Calculated properties

trigonal As₂RhSc₆ [P31m, no. 157] by r2SCAN => density of states within about 0.4 eV of the Fermi level 1.079 states/eV per atom
La6Pd13Zn4 [Im-3m], In substituting for Pd (6-fold site), 1 in 26 by HSE06 => density of states within about 0.4 eV of the Fermi level 0.295 states/eV per atom
rhombohedral C₃Hf₂Ta₂ [R3m, no. 160], neutral Ta vacancy defect (VTa) (3-fold site), 28 atoms/cell by r2SCAN+SOC (remark: doubtful: the average over energy may be far from the value at the Fermi level itself, and can even change the other way) => density of states within about 0.4 eV of the Fermi level 0.349 states/eV per atom
orthorhombic Ge₂Pd₇Sn [Fmmm, no. 69], Ag substitutional on Pd (AgPd) (11-fold site), 1 of 21 replaced by LDA => density of states within about 0.4 eV of the Fermi level 0.355 states/eV per atom
tetragonal FeMoRh₁₄ [P4/mmm, no. 123], neutral antisite Fe on the Rh sublattice (FeRh) (site 4 of 5), 32 atoms/cell by optPBE-vdW => density of states within about 0.4 eV of the Fermi level 1.259 states/eV per atom, spin polarisation near the Fermi level 2.14 %, largest spin moment on one atom 2.855 μB
Pt2NiAl3 [P-4m2] by OFR2 => density of states within about 0.4 eV of the Fermi level 0.503 states/eV per atom
tetragonal GeSc₂SiV₂ [P4mm, no. 99] by LDA => density of states within about 0.4 eV of the Fermi level 0.879 states/eV per atom, largest spin moment on one atom 0.000 μB
AlCTi₂ MAX phase [P6₃/mmc, no. 194] by optB86b-vdW => density of states within about 0.4 eV of the Fermi level 0.405 states/eV per atom
Mg2InN [R-3m], neutral In vacancy, 28-atom cell by SCAN => density of states within about 0.4 eV of the Fermi level 0.249 states/eV per atom
triclinic Ge₂Ni₂Pd [P1, no. 1] by WC => density of states within about 0.4 eV of the Fermi level 0.442 states/eV per atom
theta-Al2Cu [I4/mcm] by TM => density of states within about 0.4 eV of the Fermi level 0.342 states/eV per atom
tetragonal LaRuSn₃ [I4mm, no. 107], In substitutional on Sn (InSn) (6-fold site), 1 of 15 replaced by r2SCAN+rVV10 => density of states within about 0.4 eV of the Fermi level 0.431 states/eV per atom
trigonal P₂RuSc₆ [P31m, no. 157], neutral antisite Ru on the P sublattice (RuP), 27 atoms/cell by r2SCAN => density of states within about 0.4 eV of the Fermi level 0.895 states/eV per atom
tetragonal Al₅CoCuNi₃ [P4mm, no. 99], Pt substitutional on Ni (PtNi) (site 1 of 3), 1 of 12 replaced by PBEsol => density of states within about 0.4 eV of the Fermi level 0.412 states/eV per atom, spin polarisation near the Fermi level 2.97 %, net spin moment of the cell 1.482 μB, largest spin moment on one atom 0.415 μB
Ni3Ti-type Pt₃Ti, Rh substitutional on Ti (RhTi) (site 2 of 2), 1 of 12 replaced by PBEsol => density of states within about 0.4 eV of the Fermi level 0.670 states/eV per atom, spin polarisation near the Fermi level -4.46 %
cubic Fe₃Ge [Pm3̄m, no. 221] by PBEsol => density of states within about 0.4 eV of the Fermi level 0.919 states/eV per atom, spin polarisation near the Fermi level -51.67 %, largest spin moment on one atom 2.144 μB [lab value: ordered moment 2.2 μB (for Fe, by magnetisation measurements)]
orthorhombic AlCoGaHfIr₂Ti₂ [I2₁2₁2₁, no. 24] by OFR2 => density of states within about 0.4 eV of the Fermi level 0.731 states/eV per atom
tetragonal La₂Pt₃Si₄Sn [P4̄m2, no. 115], neutral Pt vacancy defect (VPt) (5-fold site), 30 atoms/cell by r2SCAN => density of states within about 0.4 eV of the Fermi level 0.315 states/eV per atom
tetragonal Ge₄InLa₂Pt₃ [P4̄m2, no. 115], neutral antisite La on the Pt sublattice (LaPt) (4-fold site), 30 atoms/cell by r2SCAN+SOC => density of states within about 0.4 eV of the Fermi level 0.373 states/eV per atom
tetragonal Bi₂La₂PSc₂ [I4/mmm, no. 139], As substitutional on Bi (AsBi), 1 of 10 replaced by HISS => density of states within about 0.4 eV of the Fermi level 0.642 states/eV per atom
monoclinic ordered Ge₁.₅Si₁.₅C₂ [C2, no. 5], Sn substitutional on Si (SnSi) (site 3 of 3), 1 of 15 replaced by HSE06 => density of states within about 0.4 eV of the Fermi level 0.106 states/eV per atom
trigonal Al₃Ge₂Mg₃Zn [P31m, no. 157], neutral Mg interstitial (Mgᵢ), 27 atoms/cell by r2SCAN+SOC => density of states within about 0.4 eV of the Fermi level 0.311 states/eV per atom
monoclinic CSZr₄ [P2/m, no. 10] by rev-vdW-DF2 => density of states within about 0.4 eV of the Fermi level 0.711 states/eV per atom
monoclinic Co₈Ni₂Pt [C2/m, no. 12] by HSE06 (remark: doubtful: the run may have ended in a false, metastable or unconverged electronic or spin state) => density of states within about 0.4 eV of the Fermi level 0.358 states/eV per atom, spin polarisation near the Fermi level -43.14 %, largest spin moment on one atom 2.235 μB
tetragonal P₂Pd₇SnTe₂ [I4/mmm, no. 139] by rev-vdW-DF2 => density of states within about 0.4 eV of the Fermi level 0.395 states/eV per atom
monoclinic Pt₂Se₈SnTa [Pm, no. 6], neutral antisite Ta on the Pt sublattice (TaPt) (site 1 of 2), 24 atoms/cell by HSE06+D3(BJ) => density of states within about 0.4 eV of the Fermi level 0.220 states/eV per atom
Mo5Cr4 [I4/mmm], neutral Cr vacancy, 27-atom cell by HISS (remark: doubtful) => density of states within about 0.4 eV of the Fermi level 0.490 states/eV per atom
cubic O₂U [Fm3̄m, no. 225] by PBEsol+U (remark: doubtful) => density of states within about 0.4 eV of the Fermi level 0.755 states/eV per atom, spin polarisation near the Fermi level 100 %
tetragonal GaPd₂SrZn [I4̄m2, no. 119] by r2SCAN+SOC => density of states within about 0.4 eV of the Fermi level 0.417 states/eV per atom
trigonal Nb₆Se₈Sn [P3̄, no. 147] by HSE06 (remark: doubtful: the average over energy may be far from the value at the Fermi level itself, and can even change the other way) => density of states within about 0.4 eV of the Fermi level 0.178 states/eV per atom
cubic Ga₅MgO₈ [F4̄3m, no. 216] by MS2 => density of states within about 0.4 eV of the Fermi level 0.080 states/eV per atom
trigonal C₈MoSi₇ [P3m1, no. 156], In substitutional on Si (InSi) (site 4 of 7), 14.3% In-doped by N12-SX => density of states within about 0.4 eV of the Fermi level 0.116 states/eV per atom